Relaxed structures from a DFT study of Mg on Si's site in HfSiO4 (I41/amd)

They can include metastable forms and reference structures, such as a clean host or a free molecule. Learned potentials proposed many of the starting structures, and made any amorphous part.

A periodic cell (Hf16MgO64Si15, net moment 2 μB), relaxed in HSE06:
96
Lattice="6.5812 -6.5812 5.9708 6.5812 6.5812 5.9708 -6.5812 -6.5812 5.9708" pbc="T T T"
O -1.224 -1.61 2.644
O 1.206 -1.586 2.649
Si -0.012 -1.63 3.711
Hf 3.279 1.656 3.815
O 3.278 -2.852 4.142
O 3.325 -0.431 4.16
O 0.004 -2.844 4.791
O -0.057 -0.409 4.785
Hf 0.005 -4.941 5.225
Si 3.293 -1.646 5.22
O 4.509 -4.88 5.64
O -4.527 -4.879 5.664
O -2.092 -4.941 5.659
O 2.086 -4.937 5.655
O 4.533 1.649 5.676
O 2.113 1.648 5.812
O 4.505 -1.659 6.299
O 2.08 -1.628 6.29
Hf 6.571 4.947 6.634
Si -3.306 -4.924 6.739
Si 3.306 -4.93 6.728
Hf -0.011 -1.657 6.684
Hf 6.575 -1.55 6.669
O 6.544 -6.258 6.829
Si 3.36 1.648 6.796
O 6.593 -3.656 7.035
O -0.009 -6.151 7.12
O -0.008 -3.738 7.104
O 6.58 2.863 7.142
O 6.578 0.456 7.15
O -3.351 -6.142 7.801
O 3.305 -6.141 7.804
O -3.327 -3.712 7.805
O 3.321 -3.726 7.814
O 3.377 0.425 7.849
O 3.364 2.864 7.856
Hf -3.305 -8.212 8.21
Hf 3.295 -8.219 8.208
Mg 6.794 -5.15 8.21
Si -0.027 -4.939 8.194
Hf 3.291 -1.646 8.21
Si 6.585 1.672 8.226
O -1.217 -8.208 8.611
O 1.213 -8.199 8.616
O -1.219 -1.719 8.565
O 1.22 -1.732 8.571
O 5.371 -1.676 8.607
O 7.786 -1.66 8.617
O -1.218 -4.935 9.278
O 1.189 -4.933 9.27
O 5.383 1.654 9.316
O 7.797 1.654 9.3
O 5.301 -4.949 9.385
O 7.903 -4.898 9.59
Si -0.003 -1.716 9.624
Si -0.004 -8.224 9.685
Si 6.575 -1.661 9.693
Hf 3.303 1.656 9.736
Hf 9.868 1.657 9.704
Hf 3.196 -4.93 9.752
O 3.284 -9.425 10.126
O 3.28 -6.998 10.126
O 3.304 -2.86 10.122
O 9.887 -2.84 10.125
O 3.273 -0.435 10.13
O 9.876 -0.42 10.122
O -0.003 -0.468 10.608
O -0.004 -9.432 10.744
O -0.005 -2.888 10.744
O -0.004 -6.997 10.764
O 6.525 -2.864 10.78
O 6.582 -0.44 10.765
Hf -0.012 -11.598 11.132
Si 3.28 -8.216 11.195
Hf -0.013 -4.923 11.196
Si 3.291 -1.647 11.2
Si 9.86 -1.634 11.196
Hf 6.661 -4.923 11.259
O 2.061 -4.932 11.628
O 4.496 -4.933 11.648
O 2.062 -8.216 12.265
O 4.489 -8.22 12.265
O 2.077 -1.68 12.26
O 11.066 -1.66 12.266
O 4.497 -1.632 12.278
O 8.646 -1.649 12.269
Si 3.288 -4.933 12.706
Hf 6.57 -1.642 12.686
O 6.595 -6.171 13.121
O 6.593 -3.717 13.129
O 3.263 -6.149 13.776
O 3.272 -3.719 13.78
Hf 3.283 -8.231 14.183
Si 6.593 -4.948 14.181
O 5.362 -4.947 15.233
O 7.816 -4.949 15.241

A periodic cell (Hf16MgO64Si15, charge +4), relaxed in DD-RSH-CAM with forces of up to 0.34 eV/Å left:
96
Lattice="6.5812 -6.5812 5.9708 6.5812 6.5812 5.9708 -6.5812 -6.5812 5.9708" pbc="T T T"
O 0.847 -0.175 1.966
O -1.225 -1.622 2.606
O 1.154 -1.302 2.794
Si -0.228 -1.574 3.846
Hf 3.45 1.59 3.793
O 3.196 -2.837 4.101
O 3.27 -0.44 4.155
O -0.026 -2.832 4.776
O -0.187 -0.377 4.898
Hf 0.002 -4.945 5.2
Si 3.183 -1.653 5.213
O 4.463 -5.003 5.616
O -2.161 -4.934 5.596
O 2.116 1.644 5.617
O 2.068 -4.926 5.668
O 4.529 1.637 5.661
O -4.704 -4.948 6.019
O 1.989 -1.641 6.296
O 4.385 -1.633 6.276
Hf 6.407 -1.619 6.601
Hf 6.471 4.754 6.602
Si -3.267 -5.015 6.741
Si 3.295 -4.936 6.727
Si 3.303 1.645 6.721
Hf -0.046 -1.633 6.785
O 6.309 -3.635 6.9
O -0.04 -6.108 7.086
O -0.053 -3.702 7.124
O 6.6 0.429 7.125
O 6.605 2.83 7.148
O -3.16 -6.174 7.845
O 3.356 -6.121 7.841
O 3.3 -3.747 7.832
Mg 7.869 -3.745 7.836
O 3.275 0.448 7.799
O 3.303 2.855 7.781
O -3.348 -3.79 7.855
Hf -3.167 -8.265 8.185
Hf 3.236 -8.227 8.2
Si -0.03 -4.916 8.169
Hf 3.244 -1.642 8.227
Si 6.593 1.604 8.216
O -1.19 -8.158 8.552
O 1.203 -8.113 8.567
O 6.705 -5.847 8.574
O 7.74 -1.899 8.616
O 5.315 -1.607 8.616
O -1.23 -1.574 8.669
O 1.163 -1.593 8.664
O 7.536 -5.031 9.325
O -1.186 -4.915 9.297
O 1.163 -4.937 9.266
O 5.384 1.633 9.276
O 7.791 1.641 9.287
Si 0.006 -8.126 9.623
Hf 3.106 -4.934 9.686
Si 6.513 -1.7 9.682
Si -0.025 -1.557 9.748
Hf 3.325 1.638 9.65
Hf 9.853 1.638 9.7
O 3.249 -9.447 10.111
O 3.253 -7.03 10.143
O 3.221 -2.852 10.119
O 9.852 -2.883 10.11
O 9.804 -0.456 10.08
O 3.195 -0.421 10.158
O -0.038 -9.347 10.636
O -0.043 -6.964 10.735
O 6.6 -0.474 10.736
O 6.494 -2.92 10.756
O -0.041 -2.844 10.757
O -0.035 -0.414 10.921
Hf -0.087 -11.321 11.166
Si 3.227 -8.257 11.211
Hf 0.014 -4.953 11.208
Si 3.22 -1.651 11.209
Si 9.82 -1.663 11.164
Hf 6.619 -4.91 11.419
O 4.502 -4.921 11.483
O 2.079 -4.926 11.597
O 4.47 -1.651 12.239
O 11.037 -1.646 12.238
O 2.023 -8.321 12.296
O 4.444 -8.261 12.296
O 2.044 -1.693 12.344
O 8.636 -1.653 12.251
Si 3.328 -4.926 12.633
Hf 6.57 -1.602 12.63
O 6.601 -6.095 13.188
O 6.62 -3.697 13.16
O 3.31 -6.132 13.713
O 3.335 -3.737 13.725
Hf 3.315 -8.15 14.18
Si 6.608 -4.886 14.262
O 5.36 -4.884 15.268
O 7.801 -4.885 15.342

A periodic cell (Hf16MgO64Si15, charge +1, atomic moments summing to 0.9 μB), relaxed in r2SCAN with forces of up to 0.54 eV/Å left:
96
Lattice="6.5812 -6.5812 5.9708 6.5812 6.5812 5.9708 -6.5812 -6.5812 5.9708" pbc="T T T"
O -1.236 -1.712 2.661
O 1.187 -1.599 2.656
Si -0.027 -1.612 3.744
Hf 3.304 1.571 3.88
O 3.256 -2.884 4.123
O 3.281 -0.468 4.175
O 0.008 -2.843 4.82
O -0.077 -0.426 4.862
Hf 0.013 -4.91 5.234
Si 3.237 -1.69 5.228
O 4.474 -4.964 5.603
O -4.54 -5.003 5.694
O -2.084 -4.903 5.679
O 2.064 -4.921 5.662
O 4.557 1.624 5.696
O 2.15 1.623 5.82
O 2.041 -1.672 6.326
O 4.45 -1.646 6.293
Hf 6.498 -1.612 6.576
Si -3.302 -4.981 6.743
Si 3.3 -4.941 6.715
Hf -0.015 -1.638 6.743
Hf 6.557 4.875 6.737
Si 3.391 1.635 6.827
O 6.476 -3.585 6.869
O -0.024 -6.128 7.116
O -0.02 -3.695 7.143
O 6.609 0.429 7.145
O 6.59 2.843 7.146
O 6.376 -6.135 7.173
O -3.277 -6.167 7.838
O 3.277 -6.147 7.815
O -3.508 -3.739 7.809
O 3.338 -3.75 7.835
O 3.368 0.416 7.878
O 3.373 2.863 7.868
Hf -3.31 -8.237 8.202
Hf 3.282 -8.241 8.214
Si -0.054 -4.92 8.199
Mg 7.657 -3.817 8.242
Hf 3.271 -1.643 8.229
Si 6.595 1.629 8.234
O 5.893 -5.679 8.318
O -1.239 -8.152 8.563
O 1.213 -8.135 8.575
O 7.774 -1.825 8.644
O 5.334 -1.608 8.61
O -1.222 -1.62 8.658
O 1.204 -1.622 8.661
O -1.245 -4.899 9.291
O 1.17 -4.924 9.289
O 5.391 1.639 9.331
O 7.824 1.64 9.29
Si -0.019 -8.14 9.621
O 7.862 -5.032 9.6
Hf 3.136 -4.949 9.668
Si 6.521 -1.645 9.7
Hf 9.889 1.642 9.682
Si -0.004 -1.594 9.751
Hf 3.292 1.64 9.755
O 3.239 -9.441 10.148
O 3.299 -7.007 10.113
O 3.264 -2.879 10.11
O 9.896 -2.884 10.123
O 3.27 -0.438 10.146
O 9.832 -0.444 10.09
O -0.027 -9.377 10.631
O -0.032 -6.949 10.733
O 6.487 -2.915 10.724
O -0.008 -2.848 10.8
O 6.6 -0.439 10.776
O -0.008 -0.403 10.865
Hf -0.038 -11.399 11.214
Si 3.264 -8.218 11.21
Hf 0.011 -4.908 11.217
Si 3.263 -1.664 11.201
Si 9.859 -1.66 11.187
Hf 6.745 -4.964 11.297
O 4.551 -4.943 11.432
O 2.101 -4.937 11.589
O 4.479 -8.262 12.302
O 2.049 -8.169 12.285
O 2.056 -1.661 12.295
O 4.494 -1.651 12.253
O 8.636 -1.68 12.252
O 11.067 -1.637 12.281
Si 3.382 -4.931 12.61
Hf 6.563 -1.626 12.672
O 6.596 -6.143 13.149
O 6.605 -3.698 13.121
O 3.36 -6.141 13.713
O 3.359 -3.725 13.706
Hf 3.328 -8.175 14.182
Si 6.608 -4.909 14.213
O 5.37 -4.919 15.258
O 7.824 -4.91 15.28

A periodic cell (Hf16MgO64Si15, net moment 2 μB), relaxed in DD-RSH-CAM with forces of up to 0.23 eV/Å left:
96
Lattice="6.5812 -6.5812 5.9708 6.5812 6.5812 5.9708 -6.5812 -6.5812 5.9708" pbc="T T T"
O -1.203 -1.621 2.638
O 1.199 -1.636 2.646
Si -0.005 -1.629 3.721
Hf 3.279 1.635 3.821
O 3.294 -2.863 4.154
O 3.304 -0.456 4.155
O 0 -2.841 4.793
O -0.05 -0.434 4.807
Hf 0.01 -4.926 5.224
Si 3.281 -1.655 5.224
O 4.502 -4.986 5.641
O -4.516 -4.988 5.661
O -2.1 -4.933 5.657
O 2.095 -4.936 5.655
O 4.527 1.64 5.682
O 2.122 1.641 5.814
O 2.073 -1.642 6.295
O 4.48 -1.632 6.293
Hf 6.572 -1.657 6.627
Si -3.307 -4.947 6.736
Si 3.307 -4.941 6.728
Hf -0.01 -1.648 6.717
Hf 6.575 4.833 6.666
O 6.557 -3.615 6.825
Si 3.361 1.642 6.798
O 6.599 -6.212 7.036
O -0.01 -6.127 7.103
O -0.01 -3.728 7.121
O 6.579 0.434 7.144
O 6.577 2.824 7.151
O -3.328 -6.152 7.802
O 3.315 -6.139 7.811
O -3.347 -3.736 7.797
O 3.3 -3.737 7.802
O 3.374 2.858 7.848
O 3.362 0.432 7.855
Hf -3.3 -8.226 8.212
Hf 3.293 -8.224 8.21
Si -0.028 -4.933 8.192
Mg 6.8 -4.718 8.209
Hf 3.291 -1.655 8.207
Si 6.584 1.617 8.227
O -1.213 -8.155 8.564
O 1.213 -8.144 8.571
O -1.209 -1.666 8.612
O 1.205 -1.675 8.617
O 5.366 -1.683 8.618
O 7.781 -1.702 8.622
O -1.211 -4.938 9.275
O 1.179 -4.94 9.268
O 5.39 1.636 9.316
O 7.789 1.635 9.298
O 5.305 -4.918 9.382
Si -0.003 -8.157 9.621
O 7.903 -4.959 9.595
Si 6.571 -1.662 9.684
Si -0.004 -1.65 9.685
Hf 3.299 1.635 9.731
Hf 9.869 1.635 9.701
Hf 3.187 -4.943 9.753
O 3.275 -9.428 10.133
O 3.299 -7.017 10.123
O 3.278 -2.869 10.126
O 9.904 -2.853 10.131
O 3.287 -0.456 10.128
O 9.859 -0.445 10.115
O -0.004 -9.396 10.605
O -0.005 -6.991 10.737
O -0.003 -0.452 10.743
O -0.004 -2.874 10.761
O 6.53 -2.87 10.759
O 6.584 -0.454 10.762
Hf -0.012 -11.432 11.124
Si 3.291 -8.221 11.2
Hf -0.021 -4.958 11.195
Si 3.278 -1.658 11.195
Si 9.877 -1.645 11.189
Hf 6.667 -4.949 11.265
O 2.062 -4.941 11.629
O 4.484 -4.939 11.647
O 2.083 -8.195 12.259
O 4.491 -8.239 12.275
O 2.067 -1.658 12.263
O 8.671 -1.661 12.257
O 4.48 -1.649 12.262
O 11.081 -1.637 12.267
Si 3.286 -4.94 12.705
Hf 6.571 -1.637 12.658
O 6.596 -6.147 13.129
O 6.597 -3.712 13.121
O 3.27 -6.145 13.778
O 3.261 -3.73 13.772
Hf 3.281 -8.236 14.18
Si 6.592 -4.925 14.181
O 5.37 -4.921 15.232
O 7.806 -4.92 15.24
